Calculated properties

| Compound | Space group | System | Theory | Remark | Result | experiment |
|---|---|---|---|---|---|---|
| α-PbO2-type O₂Sn | Pbcn, #60 | - | DFT (r2SCAN) | - | volume 12 Å³/atom | O2Sn (P42/mnm): volume 11.91 Å³/atom (diffraction) |
| Ca3Ga3Si2SbO14 | P321 | - | hybrid DFT (HSE06) | - | conduction-band effective mass 0.44 m0 | - |
| Hg₂PbTe₃ | P3̄m1, #164 | - | r2SCAN+rVV10 | - | ΔHf -0.2 eV/atom | - |
| O₂Ti | Fd3̄m, #227 | - | PBEsol+D3(BJ) | - | calculated direct band gap 3.360 eV | O2Ti (anatase, I41/amd): smallest direct gap 3.5 eV |
| HfS₂Se₂Ta | C2/m, #12 | - | r2SCAN+D3(BJ) | - | volume 22 Å³/atom | - |
| CaO₅Sr₄ | I4/m, #87 | - | DFT (r2SCAN) | - | incompressibility 97 GPa | - |
| AlFeGa | Pmmm, #47 | - | DFT (r2SCAN) | - | net magnetization 0.5 μ_B/atom | - |
| Al₂CHf₂ | R3̄m, #166 | - | hybrid DFT (HSE06) | - | volume 18 Å³/atom | - |
| Ni4N3 | I4/mmm | on the lattice of Mn4N3 | PBEsol+DMFT | - | calculated energy band gap 0.0 eV | - |
| B₄Ta₃Ti | Pmm2, #25 | uniaxial strain ∥ [001]: +1.2% | PET-OMat-S (machine-learned potential) | - | elastic strain energy 2.398 meV per atom; σ (uniaxial, tension positive) 5.528 GPa | - |
| Pd₂PtW | I4/mmm, #139 | - | WC | doubtful: it includes the strain energy of another functional's geometry | ΔHf -0.2 eV/atom | - |
| AlIrY | P6̄2m, #189 | - | DFT-PBEsol | - | electronic density of states near the Fermi level (within about 0.2 eV) 0.664 states/eV per atom | - |
| AuLaO₃ | Pm3̄m, #221 | - | SevenNet-l3i5 (machine-learned potential) | - | ΔHf -1.4 eV/atom | - |
| Zn2SeTe | P-4m2 | - | PBEsol+D3(BJ) | - | volume 24 Å³/atom | - |
| F₄Ta | I4/mmm, #139 | - | r2SCAN+rVV10 | - | density 6.683 g cm⁻³; average distance from each atom to its closest neighbor 1.941 angstrom; lattice parameter a 4.058 angstrom; c lattice constant 7.755 angstrom; average Ta-site bond length (6 nearest neighbors) 1.980 angstrom | - |
| TiNi4S4 | I-42m | - | DFT-PBEsol | - | ΔHf -0.6 eV/atom | - |
| CoP₄Rh₃S₄ | R3, #146 | - | DFT-PBEsol | - | calculated direct band gap 1.425 eV | - |
| Sr2SnPbO6 | C2/m | - | DFT (r2SCAN) | doubtful | hole effective mass (harmonic mean over directions) 1.893 m0 | - |
| HgCd2Te3 | Cm | on the lattice of HgZn2Te3 | MN15 | - | calculated direct band gap 2.176 eV | - |
| Ir₂Si₄Zr₃ | C2/m, #12 | - | DFT (r2SCAN) | - | average Ir-site bond length (4 nearest neighbors) 2.388 angstrom | - |
| Be3HgS4 | P-43m | on the lattice of Be3HgSe4 | HLE17 | - | calculated energy band gap 2.7 eV | - |
| AlAs₂BGaP | P1, #1 | P1-ordered, unlike-pair fraction 56% | LAK | doubtful: it includes the strain energy of another functional's geometry | energy per atom referenced to the C2 atomic arrangement -0.395 meV per atom | - |
| Al₅NbTi₆ | P2/m, #10 | +4.5% shear, axes [100] and [010] | PET-OMAD-S (machine-learned potential) | - | elastic strain energy 7.962 meV per atom; shearing stress (τ) 3.507 GPa | - |
| C₃₆H₃₀N₄ | P1̄, #2 | under 2 GPa | PET-MAD-S 1.6+D3(BJ) (machine-learned potential) | - | volume 9 Å³/atom | C36H30N4 (P-1) at ambient pressure: volume 10.29 Å³/atom (296 K, diffraction) |